Rb3AuI2 [I4/mmm, tetragonal] was studied in r2SCAN, where its lattice constant a equals 5.153 Å and its lattice constant c equals 21.78 Å.
Indium substituting for tin (In_Sn) in Ca6Sn2NS [Fm-3m, cubic] (on 1 of 8 sublattice sites) was studied in r2SCAN, where its lattice constant a equals 10.19 Å, its mean distance from the doped site to its 12 nearest neighbours equals 3.674 Å and its change in volume per atom equals 0.394 %.
Lead substituting for scandium (Pb_Sc) (site 1 of 2) in YSc4AlN6 [Pmmm, orthorhombic] (on 1 of 8 sublattice sites) was studied in r2SCAN, where its lattice constant a equals 3.189 Å, its lattice constant b equals 4.614 Å, its lattice constant c equals 9.718 Å, its mean distance from the doped site to its 6 nearest neighbours equals 2.488 Å and its change in volume per atom equals 3.165 %.
Y2GaSi2 [P4/mbm, tetragonal] was studied in r2SCAN, where its lattice constant a equals 6.962 Å and its lattice constant c equals 4.241 Å.
Within r2SCAN, CdHg2SeO6 [P-1, triclinic] is found to have a lattice constant a of 6.916 Å, a lattice constant b of 7.197 Å, a lattice constant c of 7.536 Å, a density of 7.351 g/cm³, a mean distance to the nearest neighbour of 1.856 Å and a shortest distance between two atoms of 1.633 Å. When it is measured, a = 6.91, b = 7.179, c = 7.456 Å (diffraction, on the paper's own axes).
Within r2SCAN, Sc3NiAl5 [P-62m, hexagonal] is found to have a lattice constant a of 6.690 Å, a lattice constant c of 4.077 Å, a density of 3.452 g/cm³, a mean distance to the nearest neighbour of 2.631 Å and a shortest distance between two atoms of 2.562 Å.
Within HSE06, Co substituting for Li (site 1 of 2) in hexagonal LiO [P63/mmc] (1 in 36) is found to have a lattice constant a of 3.121 Å, a lattice constant c of 7.631 Å, a mean distance from the doped site to its 6 nearest neighbours of 2.169 Å and a change in volume per atom of 0.532 %.
Within HSE06, K2NiF4-type Ba2ZrO4 is found to have a lattice constant a of 4.187 Å and a lattice constant c of 13.42 Å. When it is measured, a = 4.205, c = 13.587 Å (diffraction).
Mn2CoZn [P4mm, tetragonal] was studied in PBEsol (remark: doubtful), where its lattice constant a equals 2.835 Å and its lattice constant c equals 5.662 Å.
K2AuCoO4 [Pm] was studied in HSE06, where its lattice constant a equals 5.718 Å, its lattice constant b equals 4.435 Å and its lattice constant c equals 11.86 Å.
Within r2SCAN, tungsten substituting for strontium (W_Sr) (5-fold site) in Sr5O4 [I4/m, tetragonal] (on 1 of 20 sublattice sites) is found to have a lattice constant a of 8.320 Å, a lattice constant c of 5.139 Å, a mean distance from the doped site to its 5 nearest neighbours of 2.416 Å and a change in volume per atom of -1.995 %.
Calcium substituting for magnesium (Ca_Mg) (site 2 of 2) in Mg6CdZnO8 [Cmmm, orthorhombic] (on 1 of 12 sublattice sites) was studied in r2SCAN, where its lattice constant a equals 6.139 Å, its lattice constant b equals 17.40 Å, its lattice constant c equals 3.058 Å, its mean distance from the doped site to its 6 nearest neighbours equals 2.243 Å and its change in volume per atom equals 2.874 %.
Fluorine substituting for oxygen (F_O) (site 1 of 3) in MgZn2O3 [Cc, monoclinic] (on 1 of 18 sublattice sites) was studied in r2SCAN, where its lattice constant a equals 5.600 Å, its lattice constant b equals 9.717 Å, its lattice constant c equals 5.618 Å, its mean distance from the doped site to its 4 nearest neighbours equals 2.164 Å and its change in volume per atom equals 1.782 %.
Within r2SCAN, Nb substituting for Pt in PtCoO2 [R-3m] (1 in 7) is found to have a lattice constant a of 2.832 Å, a lattice constant c of 17.90 Å, a mean distance from the doped site to its 2 nearest neighbours of 1.987 Å and a change in volume per atom of 1.365 %.
Ti4Rh5Cu [P4/mmm, tetragonal] was studied in PBEsol, where its lattice constant a equals 3.111 Å and its lattice constant c equals 14.53 Å.
Within r2SCAN, aluminum substituting for iron (Al_Fe) (next to 8 Fe) in Fe3Si [Fm-3m, cubic] (on 1 of 24 sublattice sites) is found to have a lattice constant a of 5.631 Å, a mean distance from the doped site to its 8 nearest neighbours of 2.436 Å and a change in volume per atom of 0.395 %.